DFT results

SnPb₄S₂Se₃ (R3̄m, rhombohedral) by PBEsol → V/N 26.9 Å³/atom
CuLaOTe (P4/nmm) by MACE-MPA-0 (machine-learned potential) → V/N 20.5 Å³/atom
Cu₇Ag (P6̄m2, hexagonal), at a pressure of 12 GPa by GFN1-xTB (tight binding) → V/N 14.2 Å³/atom
AgCuHgGeTe4 (I-4) by PBEsol → V/N 29.6 Å³/atom
Al₄CuAg₂Ir (P3m1, trigonal) by PBEsol → V/N 15.6 Å³/atom
IrAg7 (Fm-3m) by r²SCAN → V/N 16.8 Å³/atom
zirconium pentatelluride (ZrTe₅) (Cmcm, orthorhombic), +1.5% strain applied along the [001] axis by SCAN+rVV10 → V/N 33.9 Å³/atom
BaMgSeSO8 (R3), at 7.5 GPa by PBEsol → V/N 11.8 Å³/atom
Al₄FeMn₃ (P4/mmm, tetragonal) by LDA → V/N 11.8 Å³/atom
Zr₂I₅Cl (Amm2, orthorhombic) by PET-OMat-S+D3(BJ) (machine-learned potential) → V/N 35.4 Å³/atom
HfZrSiO6 (I4mm) by PBEsol → V/N 9.9 Å³/atom
SnHf₄S₃Se₇ (P3m1, trigonal), +1.6% strain applied along the [11̄00] axis by PET-MAD-S 1.6+D3(BJ) (machine-learned potential) → V/N 24.7 Å³/atom
InAg₂RhLa₄ (R3̄m, rhombohedral), under biaxial strain of +3% in the (0001) plane by r²SCAN → V/N 28.1 Å³/atom
Zr2Ti2Hg (Cmmm) by SOGGA → V/N 19.3 Å³/atom
ZrSnTe4 (Cmc21) by rev-vdW-DF2 → V/N 31.6 Å³/atom
InPd₂Hf (P4/mmm, tetragonal), +1.5% strain applied along the [100] axis by r2SCAN+SOC → V/N 18.1 Å³/atom
ZrPt2In (P42/mmc) by PET-OMAD-S (machine-learned potential) → V/N 18.0 Å³/atom
PtTi₄S₁₀ (C2/m, monoclinic), under biaxial strain of +3% in the (001) plane by r2SCAN+rVV10 → V/N 20.0 Å³/atom
NbFePb₂O₆ (Fm3̄m, cubic) by r²SCAN (remark: not the ground state) → V/N 12.8 Å³/atom
HgCd₇Se₇Te (P3m1, trigonal) by PET-OMat-S (machine-learned potential) → V/N 30.8 Å³/atom
Pd₆FeMg (Cmcm, orthorhombic) by PET-OMat-S (machine-learned potential) → V/N 15.1 Å³/atom
β-brass (ZnCu) by r²SCAN → V/N 12.5 Å³/atom; vs experimental value: volume = 12.77 Å³/atom (diffraction)
Al₃Cu₂Pt₃Rh (Pmm2, orthorhombic) by r²SCAN → V/N 16.1 Å³/atom
PdFe₄Sc₅ (P4/mmm, tetragonal) by MACE-MPA-0 (machine-learned potential) (remark: doubtful: it relaxed to a cell whose proportions differ from the given one's by over 8%) → V/N 16.0 Å³/atom
La4AlSbSe2 (P2/m) by HISS → V/N 31.3 Å³/atom
Cr2AlC MAX phase (P63/mmc) by SevenNet-0 (machine-learned potential) → V/N 11.1 Å³/atom
triiron aluminide (Fe₃Al) (Fm3̄m, cubic) by PBEsol → V/N 11.3 Å³/atom
hexagonal close-packed aluminum by EAM (force field) → V/N 16.8 Å³/atom; vs experimental value: Al (Fm-3m): volume = 16.41 Å³/atom (diffraction)
C8H26Al2N4 (P-1), +2% biaxial strain in the (001) plane by r2SCAN+D3(BJ)-ATM → V/N 8.5 Å³/atom
Ni₃Cr₅ (Cmmm, orthorhombic) by MACE-MPA-0 (machine-learned potential) → V/N 11.3 Å³/atom
Ba₄Te₃S (Pm3̄m, cubic) by r²SCAN → V/N 41.6 Å³/atom
AlScRb₂F₄Cl₄ (I4/mmm, tetragonal) by r²SCAN → V/N 21.1 Å³/atom